PBE+D3(BJ) run on zincblende cadmium selenide finished: calculated E_gap = 0.7 eV; vs measured: band gap = 1.7 eV (sphalerite, 300 K, direct)
PBE+D3(BJ) run on SbSI (antimony sulfoiodide) in Pnma finished: calculated E_gap = 1.6 eV; vs measured: band gap = 1.88 eV
HSE06@PBE run on β-germanium nitride in P63/m finished: calculated E_gap = 3.3 eV
GGA-PBE run on Pd2Co3NiO6 in C2/m finished: calculated E_gap = 0.0 eV
r²SCAN run on D019 NbCo3, (10-10) facet, 9.0-Å-thick slab finished: calculated E_gap = 0.0 eV
HSE run on chalcopyrite lithium indium telluride in I-42d, (110) facet, 4.6-Å-thick slab finished: calculated E_gap = 2.4 eV; vs measured: bulk LiInTe2 (tetragonal, I-42d): band gap = 1.5 eV (direct)
rev-vdW-DF2 run on SnHfO3 in R-3, 2D form, 2-layer stack finished: calculated E_gap = 2.6 eV
GGA-PBE run on hafnium indium carbide MAX phase in P63/mmc, (10-10) facet, 5.8-Å-thick slab finished: calculated E_gap = 0.0 eV; vs measured: bulk Hf2InC (211 MAX phase, P63/mmc): band gap = 0 eV (a metal, no gap)
GGA-PBE run on YB2C2 in P4/mbm, (101) facet, 5.8-Å-thick slab finished: calculated E_gap = 0.0 eV; vs measured: bulk YB2C2 (P4/mbm): band gap = 0 eV (a metal, no gap)
LDA (VWN) run on Ag3Au2CuSn6 in R-3 finished: calculated E_gap = 0.0 eV
WC run on HfZrP2I2, 2D form finished: calculated E_gap = 1.1 eV
HSEsol run on ScInN2 in C2/m, (010) surface, 8.0 Å film finished: calculated E_gap = 0.6 eV
PBE0@PBE run on InGa2Se2S in Cm, 2D form, 2-layer stack finished: calculated E_gap = 2.8 eV
DFT-LDA run on 4H-lead iodide, 2D form, 2-layer stack finished: calculated E_gap = 2.3 eV; vs measured: PbI2 (P63mc): optical gap = 2.58 eV (nanostructure, 3 layers, 3 nm, 4 K, exciton photoluminescence peak wavelength)
HSE06@PBE run on MoSeS (molybdenum sulfide selenide) in C2/m, 2D form, 1 monolayer finished: calculated E_gap = 2.2 eV; vs measured: MoSeS (P3m1): band gap = 1.96 eV (film, 1 layer, 13 K, scanning tunnelling spectroscopy)
GGA-PBE run on VPtNi in Imm2, (110) facet, 10.8-Å-thick slab finished: calculated E_gap = 0.0 eV
PW91 run on face-centered cubic palladium, (111) facet, 17.9-Å-thick slab finished: calculated E_gap = 0.0 eV; vs measured: bulk Pd (Fm-3m): band gap = 0 eV (a metal, no gap)
DFT-LDA run on PbSnSeTe in R3m, (11-20) facet, 8.8-Å-thick slab finished: calculated E_gap = 0.7 eV
PW91 run on InGaBi2 in P42/nmc, (001) facet, 4.9-Å-thick slab finished: calculated E_gap = 0.0 eV
PBE0@PBE run on Si2N2O in Cmc21, (010) surface, 5.5 Å film finished: calculated E_gap = 4.7 eV
GGA-PBEsol run on Y3Ru in Pnma, (010) facet, 9.1-Å-thick slab finished: calculated E_gap = 0.0 eV
r²SCAN run on WC (tungsten carbide) in Cmcm finished: calculated E_gap = 0.0 eV; vs measured: WC (P-6m2): band gap = 0 eV (a metal, no gap)
HSE run on Ga2Al2P3As in Amm2 finished: calculated E_gap = 2.1 eV
HSEsol run on AlNbO4 (aluminum niobate) in Pnc2, (010) facet, 11.5-Å-thick slab finished: calculated E_gap = 4.5 eV